Task: estimate the GGA-PBEsol result for SnZrSi$_6$C$_4$Ge$_4$ in Amm2.
Answer: V/N 16.1 Å3/atom

Q: What does r²SCAN give for LaCa$_2$PO$_6$ in P2$_1$/c?
A: The V/N is 12.2 Å3/atom.

Task: estimate the CHGNet 0.3.0 (machine-learned potential) result for Pb4Hg2Se3Te3 in Cm (at 1.5 GPa).
Answer: V/N 31.0 Å3/atom

Q: What does GGA-PBEsol give for W$_2$Ca$_6$N$_6$O in R$\bar{3}$ (at 6 GPa)?
A: The V/N is 14.9 Å3/atom.

Q: What does GGA-PBEsol give for RhLi$_2$Cs$_2$O$_4$ in Immm ((001) in-plane biaxial strain of +2%)?
A: The V/N is 16.1 Å3/atom.

Task: estimate the r2SCAN+D3(BJ) result for Al$_4$Ge$_4$Te$_3$S in Pm.
Answer: V/N 26.7 Å3/atom

Q: What does DFT-LDA give for CaCsP in P4/nmm?
A: The V/N is 32.0 Å3/atom.

Task: estimate the GFN1-xTB (tight binding) result for W$_2$S$_3$ in P2$_1$/m ((001) in-plane biaxial strain of +0.5%).
Answer: V/N 17.2 Å3/atom

Task: estimate the PET-OMat-S (machine-learned potential) result for NaCl-type HfC.
Answer: V/N 12.5 Å3/atom

Task: estimate the r²SCAN result for In$_3$MgIr in Pm$\bar{3}$m.
Answer: V/N 27.6 Å3/atom

Q: What does DFT-LDA give for Fr$_2$AsOF$_5$ in I4mm (-0.8% uniaxial deformation along [110])?
A: The V/N is 19.7 Å3/atom.

Task: estimate the PET-MAD-S 1.6 (machine-learned potential) result for V$_3$Se in I$\bar{4}$2m (+3% uniaxial deformation along [001]).
Answer: V/N 13.7 Å3/atom

Q: What does HSE give for LuNaTe$_2$ in R$\bar{3}$m?
A: The V/N is 30.8 Å3/atom.

Task: estimate the r²SCAN result for InHf$_4$C$_2$Sb in P$\bar{6}$m2 (at 2.5 GPa).
Answer: V/N 17.1 Å3/atom

Q: What does GGA-PBEsol give for anatase TiO2 in I41/amd (-1% biaxial strain in the (001) plane)?
A: The V/N is 11.3 Å3/atom.
In experiments on unstrained TiO2 (I41/amd), the volume is 11.35 Å³/atom (298 K, diffraction).

Q: What does rVV10 give for bcc Ar (remark: doubtful: two programs disagree under rVV10)?
A: The V/N is 35.3 Å3/atom.

Task: estimate the r²SCAN result for Co$_2$Si in P6$_3$/mmc.
Answer: V/N 10.3 Å3/atom
Experiment gives Co2Si (Pnma) a volume of 10.89 Å³/atom (diffraction).

Task: estimate the AM05 result for MgHg2ZnTe4 in Pmm2.
Answer: V/N 32.4 Å3/atom

Task: estimate the optB86b-vdW result for BiAlAg$_2$O$_4$ in P2/m.
Answer: V/N 14.3 Å3/atom

Task: estimate the r2SCAN+rVV10 result for C3H9ClSi in P21/m.
Answer: V/N 10.8 Å3/atom
When it is measured, the volume is 11.72 Å³/atom (157 K, diffraction).

Task: estimate the GGA-PBEsol result for MoZr$_2$SiC$_4$ in P3m1.
Answer: V/N 13.7 Å3/atom

Q: What does BLYP give for Ca$_2$GeS$_3$ in C2/c?
A: The V/N is 24.2 Å3/atom.

Q: What does GGA-PBEsol give for SrFe2Se6 in P-31m (at 0.5 GPa) (remark: doubtful: the cell's symmetry or starting geometry may have kept it from a lower structure)?
A: The V/N is 22.3 Å3/atom.

Task: estimate the r²SCAN result for Lu$_2$YLaO$_6$ in P4/mmm.
Answer: V/N 14.9 Å3/atom

Task: estimate the r²SCAN result for Al$_2$AuS$_3$I in Cm.
Answer: V/N 24.2 Å3/atom

Q: What does r²SCAN give for RbCO in I4/mmm?
A: The V/N is 18.5 Å3/atom.

Task: estimate the rVV10 result for C26H18Se2 in P-1 (at 4 GPa).
Answer: V/N 8.8 Å3/atom
Measurements on C26H18Se2 (P-1) at ambient pressure find a volume of 11.06 Å³/atom (292 K, diffraction).

Q: What does r²SCAN give for CrLi$_2$RbO$_4$ in I$\bar{4}$2m (collinear AFM, moments changing sign from one (101) plane to the next)?
A: The V/N is 13.2 Å3/atom.

Task: estimate the EAM (force field) result for Al$_5$NiWTi in P2 (remark: doubtful: it relaxed to a cell whose proportions differ from the given one's by over 8%).
Answer: V/N 16.1 Å3/atom

Task: estimate the r2SCAN+D3(BJ) result for C7H4I2Se in P21/m.
Answer: V/N 15.8 Å3/atom

Task: estimate the GGA-PBEsol result for Pb$_7$Gd$_3$ in Cmmm.
Answer: V/N 27.8 Å3/atom

Q: What does GGA-PBEsol give for NiCu$_3$PdSc in R3m ((0001) in-plane biaxial strain of +0.5%)?
A: The V/N is 13.1 Å3/atom.